First-principles data

At the PET-OMat-S+D3(BJ) (machine-learned potential) level, AlIn4As2Sb3 in Cm shows a volume of 31 A^3/atom.
According to PET-OMAD-S (machine-learned potential), Pt5La in P6/mmm has a volume of 18 A^3/atom. In the lab, it shows a volume of 18.42 Å³/atom (diffraction).
At the DFT-PBE level, Pb3ZrSn2O9 in Cmm2 shows a volume of 14 A^3/atom.
According to DFT-PBEsol, Ge3N4 in I-43d has a volume of 11 A^3/atom.
According to rev-vdW-DF2, ordered SnS0.5Se0.5 in Amm2 has a volume of 25 A^3/atom.
At the DFT-PBE level, SnGeSiN4 in Pm shows a volume of 13 A^3/atom.
At the DFT-PBEsol level, cubic TiBaO3 in Pm-3m (initialized in Pm-3m symmetry) shows a volume of 13 A^3/atom. In the lab, TiBaO3 (Pm-3m) shows a volume of 13.61 Å³/atom (diffraction).
At the PET-OMat-S (machine-learned potential) level, ordered In0.5Ga0.5P in Cm (-0.5% equibiaxial strain in (001)) shows a volume of 23 A^3/atom.
According to PBE+U, CoAgAs2O7 in P21 has a volume of 14 A^3/atom.
At the SevenNet-0 (machine-learned potential) level, CsHSO4 in P21/c shows a volume of 18 A^3/atom. Experiment gives it a volume of 16.34 Å³/atom (diffraction).
According to MACE-MPA-0 (machine-learned potential), Hf4CN3 in Pmmm has a volume of 12 A^3/atom.
At the PET-OMat-S (machine-learned potential) level, BAlN2 in C2 shows a volume of 9 A^3/atom.